| Compound | Space group | System | Method | Remark | Volume [Å³/atom] | experiment |
|---|---|---|---|---|---|---|
| ScTiMn4 | F-43m | - | r2SCAN meta-GGA | doubtful | 14 | - |
| rhombohedral Ga3Al2P4N | No. 160 | - | r²SCAN+rVV10 | - | 18 | - |
| Al5P2As3 | I-4m2 | - | r²SCAN+D4 | - | 22 | - |
| rhombohedral SnHg3ZnTe5 (tin mercury zinc telluride) | No. 160 | - | DFT-LDA | - | 34 | - |
| dhcp Pd | - | - | GFN1-xTB (tight binding) | - | 16 | Pd (Fm-3m): volume 14.75 Å³/atom (diffraction) |
| orthorhombic ordered In0.2Ga0.8As0.4Sb0.6 | No. 44 | biaxially strained by +1% in the (001) plane | DFT (PBEsol) | - | 27 | - |
| cubic Ti-Os-Tl compound TiOsTl2 | No. 216 | - | r2SCAN meta-GGA | - | 19 | - |
| trigonal CV2 | No. 164 | -1.2% [11-20] uniaxial strain | rVV10 | - | 11 | unstrained CV2 (Pbcn): volume 10.99 Å³/atom (diffraction) |